TiZrSe2Te2 in P3m1 by r²SCAN+rVV10 => volume per atom 26.5 Å³ per atom
Al5N2As2Sb in R3m by PET-OMAD-S (machine-learned potential) => volume per atom 18.2 Å³ per atom
MgKP in P4/nmm by DFT-r2SCAN => volume per atom 24.9 Å³ per atom
Ca3Ag in Pm-3m by PET-OMat-S (machine-learned potential) => volume per atom 32.7 Å³ per atom
Cu3Au2 in I4/mmm, 12 GPa by OFR2 => volume per atom 12.9 Å³ per atom
Mn3VNb2 in P4/mmm, biaxially strained by +1% in the (110) plane by DFT-r2SCAN => volume per atom 13.5 Å³ per atom
211 MAX phase AlV2C by PET-MAD-S 1.6 (machine-learned potential) => volume per atom 11.8 Å³ per atom
Ni2PbO4 in Fd-3m by DFT-r2SCAN => volume per atom 11.7 Å³ per atom
Cu2InAlTeSe3 in P1 by DFT-HSE06 => volume per atom 24.7 Å³ per atom
AgNbTa in P4/nmm by PET-MAD-S 1.6 (machine-learned potential) => volume per atom 17.7 Å³ per atom
Al2AuAgLa8 in I4/mmm by r²SCAN+SOC => volume per atom 30.0 Å³ per atom
NbKS2 in P-6m2 by PET-MAD-S 1.6 (machine-learned potential) => volume per atom 20.1 Å³ per atom [experiment: NbKS2 (P63/mmc): volume 19.65 Å³/atom (diffraction)]
CrCaOTe in Pmn21 by DFT-PBEsol => volume per atom 19.9 Å³ per atom
Cr3Sr2As2O2 in I-4m2, 12 GPa by MACE-MPA-0 (machine-learned potential) => volume per atom 15.3 Å³ per atom
Ga3P2Sb in I-4m2, 1.5 GPa by DFT-PBEsol => volume per atom 22.2 Å³ per atom
Mo3TiC2P2 in P3m1 by DFT-r2SCAN => volume per atom 12.6 Å³ per atom
AlMoGe in P3212 by optB88-vdW => volume per atom 15.2 Å³ per atom
CoFeWSi in F-43m by DFT-HSE06 => volume per atom 12.1 Å³ per atom
AlIn2Hf in I-4m2 by SevenNet-0 (machine-learned potential) => volume per atom 20.6 Å³ per atom
TiV2Si2C5 in P3m1 by DFT (LDA) => volume per atom 10.9 Å³ per atom
Sr6SiGeO2 in Imm2, 2 GPa by DFT-r2SCAN => volume per atom 24.7 Å³ per atom
Zr2PdNiZn2In2 in P-4m2 by DFT-r2SCAN => volume per atom 17.1 Å³ per atom
Rh5W3 in Amm2 by DFT-PBEsol => volume per atom 14.2 Å³ per atom
NiTiNb2 in P4mm by DFT-PBEsol => volume per atom 15.5 Å³ per atom